| crystal | symmetry | theory | mean atomic volume [Å^3/atom] | experimental value |
|---|---|---|---|---|
| MgMo₃S₄ | P1, No. 1 | r2SCAN meta-GGA | 18.1 | - |
| Mn₃Sn | Fm-3m, No. 225 | r2SCAN meta-GGA | 16.3 | Mn3Sn (P63/mmc): volume = 15.77 Å³/atom (diffraction) |
| CaFe2O4-type BaLa₂O₄ | - | HSE06 hybrid DFT | 17.9 | - |
| Sr(N3)2 | Fddd | HSE06 hybrid DFT | 15.2 | - |
| Ta2Cu2Be15 | R-3m | r2SCAN meta-GGA | 9.1 | - |
| Ba₂SeO₅ | Pnma, No. 62 | r2SCAN meta-GGA | 15.6 | - |
| SrLa₂Sc₂O₇ | P4₂/mnm, No. 136 | HSE06 hybrid DFT | 14.2 | - |
| EuHfF₇ | P2₁/m, No. 11 | r2SCAN+rVV10 | 16.0 | - |